* rhombohedral Pt2B(01-12) surface [R-3m]: r2SCAN+rVV10 work function φ 5.5 eV
* hexagonal Dy3NiAl3Ge2(10-10) surface [P-62m], no spin: DFT (r2SCAN) work function φ 3.1 eV
* trigonal Sc2NbC2Se(01-13) surface [P-3m1]: DFT (r2SCAN) work function φ 4.0 eV
* kagome FeSn [P6/mmm], (10-10) surface: DFT (r2SCAN) work function φ 4.3 eV; vs expt.: FeSn (hexagonal kagome (alternating Fe3Sn and Sn2 layers), P6/mmm): work function = 4.1 eV (film, (0001) face, secondary electron cut-off photoemission)
* cubic CuSi2(100) surface [Fm-3m]: DFT (r2SCAN) work function φ 4.5 eV
* tetragonal LaPdSi3(100) surface [I4mm]: DFT (r2SCAN) work function φ 3.7 eV
* hexagonal ZrNb3O6(11-22) surface [P6322]: DFT (r2SCAN) work function φ 3.5 eV
* tetragonal Mg2HfIr2Cu(103) surface [P4/mmm]: DFT (r2SCAN) work function φ 4.2 eV